Computed values

Calculations on Na<sub>2</sub>BaMg(PO<sub>4</sub>)<sub>2</sub> [P-3] with r²SCAN yield a volume of 12 Å³ per atom. When it is measured, the volume is 12.17 Å³/atom (diffraction).

With r2SCAN+rVV10, we obtain for ZnCuI3 [C2221, No. 20] a formation energy of -0.5 eV per atom.

With r²SCAN, we obtain for Ga2S3 [P63cm] an electronic permittivity by r2SCAN of 4.20. When Ga2S3 (γ, F-43m) is measured, the electronic permittivity is 5.8 (298 K, infrared reflectivity).

Calculations on BaTb2Rh3Ir3 [P-3m1] with r²SCAN (remark: 4f moments left out) yield a net magnetic moment of 0.0 μB per atom.

Calculations on Mg<sub>4</sub>CdO<sub>5</sub> [I4/m] with HSE yield a volume of 10 Å³ per atom.

With r2SCAN+U, we obtain for NiTeO3 [R-3] a volume of 15 Å³ per atom.

With HSE, we obtain for RbZn<sub>4</sub>As<sub>3</sub> [P4/mmm] a computed band gap of 0.7 eV. Experimentally, it has a band gap of 0.58 eV (polycrystal, Arrhenius fit of intrinsic resistivity above 595 K).

Calculations on LuCs3As2 [Ibam, No. 72] with HSE yield a computed band gap of 1.1 eV.

With HSE, we obtain for cubic indium germanate a computed band gap of 3.1 eV. In experiments on In2Ge2O7 (C2/m), the band gap is 4.43 eV.

Calculations on the (0001) surface of GaRhO3 [P63/mmc] with r²SCAN yield a surface energy of 1.6 J/m².

Calculations on MgHfSe3 [Fddd] with r2SCAN+rVV10 yield a formation energy of -1.5 eV per atom.

Calculations on GdAs23Te12Se24 [Cm] with r2SCAN+rVV10 yield a formation energy of -0.2 eV per atom.

Calculations on Fe<sub>3</sub>CuAl<sub>4</sub> [P4/mmm] with r²SCAN yield a formation energy of -0.2 eV per atom.

With HSE, we obtain for CuZn<sub>2</sub>Si<sub>4</sub>BN<sub>8</sub> [Pmn2<sub>1</sub>] a net magnetic moment of 0.0 μB per atom.

Calculations on B<sub>2</sub>O<sub>3</sub> (boron oxide) [P1] with r²SCAN yield a formation energy of -2.5 eV per atom. In experiments on B2O3 (hexagonal, P3121), the formation enthalpy is -1272 kJ/mol, or -2.637 eV/atom.

Calculations on TiTa2C2 [R-3m] with r²SCAN yield a formation energy of -0.9 eV per atom.

Calculations on Sc8RuPd5Cu2 [P4/nmm] with r²SCAN yield a formation energy of -0.7 eV per atom.

With HSE, we obtain for Hg(NO3)2 [Pa-3] a computed least direct gap of 3.83 eV and a computed band gap with spin-orbit coupling of 3.80 eV.

With r2SCAN+rVV10, we obtain for Cd(OH)Cl (cadmium hydroxychloride) [R3m] a density of 4.62 g/cm³, an energy above competing phases of -33 meV/atom and a cohesive energy of 3.28 eV/atom.

With DD-r2SCANH, we obtain for B<sub>7</sub>O<sub>2</sub>N<sub>5</sub>F<sub>2</sub> [P2<sub>1</sub>] an excess of the least direct gap over the band gap by DD-r2SCANH of 0.00 eV.

Calculations on MnAl<sub>31</sub>O<sub>47</sub>F [P1] with r²SCAN yield a formation energy of -3.2 eV per atom.

Calculations on the (31-3) surface of Hf5O2N5 [C2/m] with r²SCAN yield a work function of 2.7 eV.

With GGA-PBEsol, we obtain for WC-type ruthenium monoboride a density of 9.37 g/cm³, an energy above competing phases of -54 meV/atom and a states at Fermi level of 0.26 per eV per atom.

Calculations on LiScIr<sub>4</sub>Si<sub>4</sub> [P4/mmm] with GGA-PBEsol yield a bulk modulus of 173 GPa.

Calculations on LiY<sub>7</sub>Ir<sub>16</sub>O<sub>48</sub> [Cm] with r²SCAN yield a largest atomic moment of 0.67 μB, a magnetisation of 0.00 T, a size of the spin polarisation at Fermi level of 21 % and a lead of parallel spins over the best other order of -36.3 meV per magnetic atom.

With r2SCAN+rVV10, we obtain for Cs2Au [R-3m] (remark: the magnetic order is undecided) a net magnetic moment of 0.1 μB per atom.

With r2SCAN+rVV10, we obtain for BaAgPoF [P4/nmm] a density of 7.67 g/cm³, an energy above competing phases of -15 meV/atom and a cohesive energy of 4.26 eV/atom.

Calculations on Ti<sub>2</sub>GeO<sub>6</sub> [P4<sub>2</sub>/mnm] with HSE yield a net magnetic moment of 0.0 μB per atom.

With r²SCAN, we obtain for Lu<sub>2</sub>Mg<sub>3</sub>O<sub>6</sub> [Fddd] a bulk modulus of 128 GPa.

Calculations on the (001) surface of LaTi3NbN5 [Cmc21] with r²SCAN yield a surface energy of 1.8 J/m².

Calculations on LaNbO4 [I41/a] with r²SCAN yield a net magnetic moment of 0.0 μB per atom.

With r2SCAN+rVV10, we obtain for AgMgCl<sub>3</sub> [R-3] a net magnetic moment of 0.0 μB per atom.